Calculated properties

Calculations on SbAl4BAs6 (P3m1) with PET-MAD-S 1.6 (machine-learned potential) yield a volume of 22.9 Å³/atom.

With hybrid DFT (HSE06), we obtain for NaMg4PAs2 (#123) a volume of 23.5 Å³/atom.

Calculations on Ti2VNi3 (#166) (uniaxial strain ε = +1% along [1-100]) with PET-MAD-S 1.6 (machine-learned potential) yield a volume of 12.9 Å³/atom.

Calculations on LiMnAsO (#51) with MACE-MPA-0 (machine-learned potential) yield a volume of 16.3 Å³/atom.

With GFN1-xTB (tight binding), we obtain for Sn3GeSi2 (#119) a volume of 27.8 Å³/atom.

With DFT (r2SCAN), we obtain for CsZnCoH6 (P312) (at 3 GPa) a volume of 11.4 Å³/atom.

Calculations on C4H8N10O8 (#2) (ε_biax = -3% in the (001) plane) with rVV10 yield a volume of 9.5 Å³/atom. In experiments on unstrained C4H8N10O8 (P-1), the volume is 9.79 Å³/atom (296 K, diffraction).

With DFT-PBEsol, we obtain for HfMo2Sn (P21/m) a volume of 18.2 Å³/atom.

With PET-OMat-S (machine-learned potential), we obtain for TaWHf2C4 (#12) a volume of 11.6 Å³/atom.

Calculations on Li2Au2SeS (#12) (ε_biax = +1% in the (010) plane) with DFT (r2SCAN) yield a volume of 23.6 Å³/atom.

Calculations on Pb3Au2Zn2P4 (P-3m1) with DFT (LDA) yield a volume of 20.6 Å³/atom.

With DFT (r2SCAN), we obtain for 15R-zinc sulfide (#160) (uniaxial strain ε = -1.5% along [0001]) a volume of 19.4 Å³/atom. Experiment gives unstrained ZnS (15-layer polytype, R3m) a volume of 19.85 Å³/atom (diffraction).

Calculations on NpSn3 (#123) (ε_biax = +0.5% in the (100) plane) with DFT (r2SCAN) yield a volume of 25.7 Å³/atom. Experiment gives unstrained NpSn3 (Pm-3m) a volume of 24.77 Å³/atom (diffraction).

With DFT-PBEsol, we obtain for KAgPtF6 (#149) (ε_biax = +2% in the (0001) plane) a volume of 17.7 Å³/atom.

Calculations on Pb2CdV6O18 (#160) with PBE+U yield a volume of 12.7 Å³/atom.

Calculations on C26H8I2F14N2O4 (#2) with DFT (LDA) yield a volume of 10.9 Å³/atom.